{"compound": "zinc blende mercury sulfide", "method": "HSE06 hybrid DFT", "theoretical lowest direct bandgap [eV]": 0.412, "experiment": "HgS (F-43m): optical gap 0.54 eV (film, absorption edge from transmission and reflection)"}
{"compound": "Pb₂GeTe₂F₂", "space_group": "P-4m2", "system": "fixed Ba₂GeTe₂F₂ cell", "method": "SCAN+rVV10", "theoretical lowest direct bandgap [eV]": 0.595}
{"compound": "K₂PF₅", "space_group": "I4mm", "method": "r2SCAN+D3(BJ)", "theoretical lowest direct bandgap [eV]": 5.589}
{"compound": "AgScO2", "space_group": "P63/mmc", "method": "HSE06 hybrid DFT", "theoretical lowest direct bandgap [eV]": 4.272}